r2SCAN+U predicts that O12PtTi5 [P-421m] has a formation energy of -2.86 eV per atom.

r2SCAN meta-GGA gives a (111)-oriented AlNb surface [Cmmm] a surface energy σ of 1.94 J/m2.

DFT (PBEsol) predicts that Au3CuNaSi4Y3 [P63/mmc] has a density ρ of 7.41 g/cc, a signed distance to the hull of all other phases (positive above) of 95 meV/atom and a DOS at the Fermi level of 0.40 per eV per atom.

r2SCAN meta-GGA predicts that CoNi3S6Tl2 [P-3m1] has a magnetic moment per atom of 0.00 μ_B/atom.

r2SCAN meta-GGA gives CeN8TaY5 [Immm] an atomic volume of 15.0 Å^3/atom.

r2SCAN+rVV10 gives Ge2I6Zn [P-3m1] a density ρ of 5.24 g/cc, a signed distance to the hull of all other phases (positive above) of 40 meV/atom and an E_coh of 2.45 eV per atom.

r2SCAN+rVV10 predicts that ClI18Pb8Tb18 [P-3m1] has a rigidity modulus of 13 GPa and a tensile modulus of 34 GPa.

rev-vdW-DF2 gives AuNbTi [P4/nmm] a formation energy of -0.31 eV per atom.

HSE06 hybrid DFT predicts that Rb2S3SeZnZr [Cm] has a calculated band-gap energy of 1.88 eV.

HSE06 hybrid DFT predicts that Al2SeTe2 [Cmc21] has a calculated direct band gap of 1.63 eV and a calculated band gap with SOC of 1.55 eV.

the study of a defect (r2SCAN, against HSE06's band edges) predicts that interstitial H in Ca4SSe4Sn [C2/m] has a defect formation energy (DFE) with E_F at the center of the band gap, under defect-favoring growth conditions of 1.73 eV.

r2SCAN meta-GGA predicts that Ca5Mo6O30Zn7 [P1] has an electron polaron level below the CBM of 1.75 eV, an electron self-trapping energy of 0.80 eV and a self-trapping energy E_ST of an electron polaron on a metal or metalloid atom of 0.80 eV.

r2SCAN meta-GGA gives Co2Fe7 [P-3m1] a magnetic moment per atom of 2.45 μ_B/atom.

r2SCAN meta-GGA gives a (100)-oriented Co7Mn surface [Fm-3m] a surface energy σ of 2.36 J/m2.

r2SCAN+rVV10 predicts that Li31ZnO(CN2)15(OH) [Cm] has a self-trapping energy of the hole polaron of 0.88 eV and a separation between the STH level and the top of the valence band of 1.79 eV.

HSEsol predicts that AuCd6Mg6P23Sn12 [P1] has a formation energy of -0.23 eV per atom.

r2SCAN+rVV10 gives Ca2TeSe [Pmmn] a bulk elastic modulus of 47 GPa.

r2SCAN0 predicts that CrF32Sr3Y8 [P1] has a density ρ of 4.62 g/cc.

G₀W₀@r2SCAN (with r2SCAN's spin-orbit coupling added) gives CdSeS [P213] a smallest direct bandgap in single-shot GW (G₀W₀) with spin–orbit effects of 2.22 eV and a calculated minimum direct gap minus fundamental gap from G0W0 with spin-orbit coupling of 0.25 eV.

r2SCAN+U gives α-NaFeO2 [R-3m] a magnetic moment per atom of 0.00 μ_B/atom. In the lab, it shows a saturation moment per atom of 1.25 μB (in a saturating field, pulsed-field magnetization to 25 T).

r2SCAN+rVV10 gives In3Se2 [R-3m] a density ρ of 6.33 g/cc, a signed distance to the hull of all other phases (positive above) of 40 meV/atom, an E_coh of 3.15 eV per atom and a DOS at the Fermi level of 0.24 per eV per atom.

r2SCAN meta-GGA predicts that a (211)-oriented Ag2BaO4 surface [I41/a] has a surface energy σ of 1.09 J/m2.

r2SCAN meta-GGA predicts that a (01-1)-oriented Cs8O12Pb7Sn surface [P1] (remark: about 0.4 eV more on a face of like energy) has an ionization potential (semilocal DFT) of 3.33 eV and a semi-local DFT electron affinity (EA) of 0.75 eV.

r2SCAN meta-GGA gives a (11-22)-oriented BNi4Tb surface [P6/mmm] (nonmagnetic calculation) a surface energy σ of 2.11 J/m2.